Measurements on YGa2 (P6/mmm) find a volume of 21.10 Å³/atom (diffraction). Calculations on YGa2 (P6/mmm) with r2SCANh yield a volume of 21 Å³/atom.
In experiments on TlSe (I4/mcm), the volume is 28.02 Å³/atom (diffraction). With HSE06 hybrid DFT, we obtain for tetragonal thallium monoselenide a volume of 30 Å³/atom.